Computed values

At the DFT-LDA level, a neutral Se vacancy defect (Vac_Se) (next to 6 In) in triclinic In₅Ga₂Te₅Se₂ (P1) (42-atom supercell, elemental reference states) (remark: doubtful: it includes the strain energy of another functional's geometry) shows a formation energy of 1.70 eV.
According to HSE06 hybrid DFT, a (100)-oriented surface of orthorhombic MnFe₇ (Cmmm) (film 5.6 angstroms in thickness) has a magnetic moment of 3.10 μB per atom.
According to DFT-LDA, Bi incorporated on the Se sublattice (Bi_Se) (next to 3 Zr) in monoclinic Zr₂TiSe₃Te₃ (Cm) (1-in-9 replacement) has a density of states within about 0.4 eV of the Fermi level of 0.386 states/eV per atom.
At the DFT-LDA level, W substituting for Mo (next to 4 Mo and 12 Ru) in Ti3Mo3Ru7 (R3m) (1 in 12) (remark: doubtful: it includes the strain energy of another functional's geometry) shows a substitution energy of 0.15 eV.
At the r2SCAN meta-GGA level, Ag5AuSn2 (Amm2) shows a volume of 19.3 Å³ per atom.
According to r²SCAN+rVV10, the (100) surface of HfRuPdGa (I-4m2) (10.5 Å film) has a density of states within about 0.2 eV of the Fermi level of 0.506 states/eV per atom.
At the SCAN level, a (110)-oriented surface of beta-cristobalite-type germanium oxide (I-42d) (film 7.2 angstroms in thickness) shows an electron affinity of 5.60 eV.
According to HSE06 hybrid DFT, Sn incorporated on the Zn sublattice (Sn_Zn) (14-fold site) in tetragonal NbCu₂Zn₃ (P4/mmm) (1-in-12 replacement) has a density of states within about 0.4 eV of the Fermi level of 0.281 states/eV per atom.
At the BEEF-vdW level, Al incorporated on the Ni sublattice (Al_Ni) in awaruite (Ni₃Fe) (1-in-24 replacement) (remark: doubtful: it includes the strain energy of another functional's geometry) shows a substitution energy of -0.76 eV.
According to PET-OMAD-S (machine-learned potential), CaIr2Zn4 (I4/mmm) has a bulk modulus of 140 GPa.
According to r2SCAN meta-GGA, the (10-10) surface of YbCdSn (P-62m) (19.4 Å film) has a calculated band gap of 0.00 eV. As measured, bulk YbCdSn (P-62m) has a band gap of 0 eV (a metal, no gap).
According to r²SCAN+D3(BJ), a sheet of Sc2BiSbTe6 (Pm) (1 layer) has a mean distance to the nearest neighbour of 2.936 Å, a height between the outermost atoms of 7.164 Å, a lattice constant a of 4.233 Å and a lattice constant b of 7.332 Å.
According to r²SCAN+rVV10, a (001)-oriented surface of cubic FeSeS (P2₁3) (film 8.3 angstroms in thickness) has a calculated band gap of 0.79 eV.
At the r²SCAN+D3(BJ)-ATM level, a (010)-oriented surface of orthorhombic Cd₂ZnSe₃ (Imm2) (film 6.3 angstroms in thickness) shows an ionization energy of 5.65 eV.
At the r2SCAN meta-GGA level, tetragonal Ta₄N₅ (I4/m) shows a volume of 11.2 Å³ per atom.
At the r2SCAN meta-GGA level, trigonal ScPd₂AgGa₂ (P-3m1) shows a formation energy of -0.62 eV per atom.
According to r2SCAN meta-GGA, In8BiAs9 (R3m) (far pair) has a calculated gap between filled and empty levels of 0.000 eV.
At the r2SCAN meta-GGA level, YNiSn (P-62m) shows a calculated band gap of 0.00 eV.
At the WC level, a (101)-oriented surface of tetragonal Ca₂MgCu₄ (I4/mcm) (film 15.0 angstroms in thickness) (remark: doubtful: it includes the strain energy of another functional's geometry) shows a surface energy of 1.13 J/m².
According to r2SCAN meta-GGA, a neutral Ba vacancy defect (Vac_Ba) in AlB2-type BaGa₂ (P6/mmm) (24-site supercell) has a mean outward shift of the defect site's first shell of neighbours of -0.006 Å and a largest shift of a host atom of 0.011 Å.
According to r2SCAN meta-GGA, Ga substituting for Pt in Pt2Ni3 (I4/mmm) (1 in 10) has a density of states within about 0.4 eV of the Fermi level of 1.050 states/eV per atom, a spin polarisation near the Fermi level of -60.02 %, a net spin moment of the cell of 13.55 μB and a largest spin moment on one atom of 0.852 μB.
According to HSE06 hybrid DFT, monoclinic HfVSi₂O₇ (C2) has a calculated widest gap near the Fermi level of 3.395 eV, a calculated gap between filled and empty levels of 3.395 eV and a largest spin moment on one atom of 2.437 μB.
According to PET-MAD-S 1.6 (machine-learned potential), orthorhombic Nb₄Pd₈TlInGa₂ (Fmmm) has a volume of 16.4 Å³ per atom.
According to HSE06 hybrid DFT, a neutral Au vacancy (site 3 of 3) in Cs4Au3Ag (Pmm2) (32-atom cell) has a calculated gap between filled and empty levels of 0.000 eV.
According to PET-OMat-S (machine-learned potential), a (100)-oriented surface of tetragonal MnCoNi₂ (I4/mmm) (film 5.2 angstroms in thickness) has a surface energy of 2.31 J/m².
At the PET-OMat-S (machine-learned potential) level, monoclinic K₄Y₂Sb₂Se₇I (Cm) (pair in the far arrangement) shows an interaction energy of the pair (negative for attraction) of 0.824 eV.
According to r2SCAN meta-GGA, Zn incorporated on the Mn sublattice (Zn_Mn) in tetragonal LaYMn₄Si₄ (P4/mmm) (1-in-12 replacement) (remark: doubtful: the cells may be in different spin or electronic states, so their differences needn't come from the stated change) has a density of states within about 0.4 eV of the Fermi level of 0.551 states/eV per atom, a spin polarisation near the Fermi level of -35.34 %, a net spin moment of the cell of 38.7 μB and a largest spin moment on one atom of 3.666 μB.
According to r2SCAN meta-GGA, Hg incorporated on the Au sublattice (Hg_Au) in monoclinic Hf₄Pt₃Au (Pm) (1-in-4 replacement) has a lattice constant a of 5.467 Å, a lattice constant b of 4.376 Å, a lattice constant c of 6.374 Å, a mean distance from the doped site to its 11 nearest neighbours of 2.982 Å and a change in volume per atom of 0.560 %.
At the HISS level, a (110)-oriented surface of monoclinic HgZn₂S₃ (P2₁) (film 7.6 angstroms in thickness) shows a calculated smallest direct gap of 3.275 eV.
At the vdW-DF-C09 level, As incorporated on the C sublattice (As_C) (site 1 of 3) in orthorhombic SnSi₅C₃Ge₃ (Pmm2) (1-in-12 replacement) (remark: doubtful: it includes the strain energy of another functional's geometry) shows a substitution energy of -0.56 eV.
According to r2SCAN meta-GGA, Fe incorporated on the Pd sublattice (Fe_Pd) (site 2 of 2) in orthorhombic Pd₂Al (Pnma) (1-in-16 replacement) has a lattice constant a of 5.431 Å, a lattice constant b of 4.047 Å, a lattice constant c of 7.819 Å, a mean distance from the doped site to its 13 nearest neighbours of 2.773 Å and a change in volume per atom of -0.113 %.
At the r²SCAN+rVV10 level, a neutral Al-on-Hf antisite defect (Al_Hf) in orthorhombic Hf₂Ga₂Al (Fdd2) (30-site supercell) shows a density of states within about 0.4 eV of the Fermi level of 0.422 states/eV per atom.